Calculated properties

rhombohedral In₅N₄P (space group R3m, rhombohedral), ε = -2.25% along [0001], all other strain components zero by HSE => density of states N(E) averaged over approximately EF ± 0.2 eV 0.058 states/eV per atom, elastic strain energy 6.257 meV/atom, axial stress under uniaxial loading (tensile positive) -5.228 GPa
tetragonal CdBeGe₂As₄ (space group I4̄, tetragonal), lattice parameters set to BeCdSi₂As₄ values by HSE => calculated Eg^dir 1.376 eV
BeO (space group Pm-3n) by PET-OMat-S (machine-learned potential) => volume per atom 8.6 Å³/atom [experiment: BeO (P63mc): volume = 6.90 Å³/atom (diffraction)]
cubic tantalum monocarbide, +3% uniaxial strain parallel to [111] by r²SCAN (remark: doubtful) => elastic strain energy 13.68 meV/atom